[PBEsol] Si1 Ti5 (space group Cmmm, orthorhombic), (1 0 0)-oriented surface, film thickness 5.9 Å: surface energy = 1.89 J/m²
[N12] Br3 Cl1 I2 Ti2 (space group Pm, monoclinic) (remark: doubtful: it includes the strain energy of another functional's geometry): ΔE_mix vs. Cmcm TiBr2I and Cmcm TiCl2I = -2.572 meV/atom
[PBEsol] Li2 O1, (311) film, roughly 14 Å in thickness, outermost Li sites occupied by Cu: ionisation energy = 3.25 eV
[HSE06] Al1 Ga2 N2 P1 (space group P3m1, trigonal), neutral V_Ga defect (next to 1 N), 24-atom cell, chemical potentials of the pure elements (remark: doubtful: it includes the strain energy of another functional's geometry): E_f = 1.47 eV
[PBEsol] Al2 Cu1 Ti3 (space group P2/m, monoclinic): θ_D^el = 461.7 K
[TASK] Nb4AlC3 MAX phase: mean density of states in a window of roughly ±0.4 eV centred on E_F = 0.290 states/eV per atom
[r2SCAN] Ni1 O4 W1 (space group P2_1/c, monoclinic), (0 0 1)-oriented surface, film thickness 7.5 Å: largest on-site spin moment = 1.662 Bohr magnetons
[TM] La2 Se5 Sn1, (100) film, slab thickness of about 12 Å, indexed in the ordered cell, Se atoms nearest the surface replaced with S: mean density of states in a window of roughly ±0.2 eV centred on E_F = 0.127 states/eV per atom
[SevenNet-l3i5 (machine-learned potential)] Au1 K1 Se1 (space group Cmcm, orthorhombic): atomic volume = 32.6 Å^3/atom; vs observed: volume 29.27 Å³/atom (diffraction)
[PBEsol] As1 Ru1 Se1 (space group P2_1/c, monoclinic), Cl_Se defect, 1/12 substitution: total magnetic moment per cell = 0.996 Bohr magnetons, largest on-site spin moment = 0.289 Bohr magnetons
[HSE06] Bi2Se3O10 (space group C2/c), P substituting for O (site 4 of 5), 1 in 20: calculated largest energy gap near the Fermi level = 2.312 eV, calculated energy of the lowest unoccupied state relative to the highest occupied state = 2.312 eV, total magnetic moment per cell = 1 Bohr magnetons, largest on-site spin moment = 0.481 Bohr magnetons
[r2SCAN] Cd1 Mg2 O4 Zn1 (space group P3m1, trigonal), (11-20)-oriented surface, film thickness 6.7 Å: surface energy = 1.15 J/m²
[LDA] As1 Sc1 Te1, (010) film, slab thickness of about 8 Å, indexed in the ordered cell, As atoms nearest the surface replaced with Sb: work function φ = 4.62 eV
[AM05] Ga5 Ti5 Zn2 (space group C2/m, monoclinic) (remark: doubtful: it includes the strain energy of another functional's geometry): ΔE_f = -0.41 eV per atom
[r2SCAN] Co6 Sc4 Ta1 Zr1 (space group I4/mmm, tetragonal): ν_H = 0.249, polycrystalline longitudinal sound velocity = 5.569 km/s, aggregate shear-wave velocity V_S = 3.220 km/s, θ_D^el = 426.2 K
[HLE16] As4 Ga7 P3 (space group R3m, rhombohedral), neutral V_As defect (site 2 of 4), supercell size: 42 atoms (remark: doubtful): total magnetic moment per cell = 1.001 Bohr magnetons